With M06-HF, we obtain for NaSe3Tl (Cm) a theoretical band gap of 5.48 eV.
Calculations on BaCaMg (I4mm) (under biaxial strain of +2% in the (110) plane, other dimensions fixed) with HSE06 hybrid DFT yield a theoretical band gap of 0.00 eV.
With LDA (VWN), we obtain for Al3BN4 (P-43m) (under biaxial strain of +1% in the (110) plane, other dimensions fixed) a theoretical band gap of 3.19 eV.
With HSE06+D3, we obtain for ordered Zn0.5Cd0.5At2 (P2/m) a theoretical band gap of 2.12 eV.
With r2SCAN+rVV10, we obtain for GeSnS3Te (P3m1) (-0.5% biaxial strain in the (0001) plane) a theoretical band gap of 0.00 eV.
Calculations on CuHf2Ni (Amm2) with HSE12s yield a theoretical band gap of 0.00 eV.
With LDA+U, we obtain for Gd6O12Te (R-3) a theoretical band gap of 2.45 eV.
With rMGGAC, we obtain for AsCsLi2 (R-3m) a theoretical band gap of 1.47 eV.
Calculations on CuIn3Pd2 (P-3m1) with r2SCAN meta-GGA yield a theoretical band gap of 0.00 eV.
With HSE06 hybrid DFT, we obtain for AlNbNi (F-43m) a theoretical band gap of 0.00 eV.
In experiments on N2 (Pa-3), the optical gap is 8.5 eV (film, 6 K, VUV absorption). Calculations on nitrogen (Cmcm) with GLLB-SC yield a theoretical band gap of 11.38 eV.
With SCAN, we obtain for Pt6AuAs (Fm-3m) a theoretical band gap of 0.00 eV.
In experiments on unstrained V2O5 (Pmmn), the band gap is 2.23 eV. Calculations on alpha-V2O5 (Pmmn) (+1.5% uniaxial strain along [010]) with PBE0 yield a theoretical band gap of 4.14 eV.
When SbTaO4 (phase not stated) is measured, the band gap is 3.7 eV (powder). Calculations on SbTaO4 (Pnc2) with sX-LDA yield a theoretical band gap of 3.58 eV.
As measured, CsIO3 (R3m) has a band gap of 4.2 eV (powder). With evGW0@r2SCAN, we obtain for cesium iodate (Pmn2_1) a theoretical band gap of 4.70 eV.
Calculations on Ag3CuSe6Si2 (P1) with DD-r2SCANH yield a theoretical band gap of 1.71 eV.